Computed values

According to r2SCAN, the (110) surface of Mn$_{2}$CoAl in F-43m has a specific surface energy of 2.11 J m⁻². At the HSE06 level, double perovskite La$_{2}$MgGeO$_{6}$ shows a net magnetic moment μ of 0.00 Bohr magnetons per atom. At the r2SCAN level, the (001) surface of NaNdO$_{2}$ in I4$_{1}$/amd (remark: 4f levels left out) shows a VBM depth below vacuum of 3.75 eV. At the r2SCAN level, Pr$_{2}$NiGa$_{12}$ in P4/nbm shows a G-modulus of 53 GPa and a Young's modulus E of 129 GPa. At the r2SCAN level, NpGa4 in Imma shows a heat of formation of -0.38 eV/atom. At the r2SCAN level, the (001) surface of Mg$_{5}$Ag$_{3}$ in I4/mcm shows a workfunction of 3.68 eV. According to r2SCAN, Reuss's bound at 300 K, Ta2Ge in Pnma has a B$_{R}$ (300 K, r2SCAN) of 203.4 GPa. According to r2SCAN+D4, V$_{2}$O$_{5}$ (vanadium(V) oxide) in Pnma has a volume per atom of 12.5 Å^3/atom. In the lab, V2O5 (Pmmn) shows a volume of 12.91 Å³/atom (diffraction).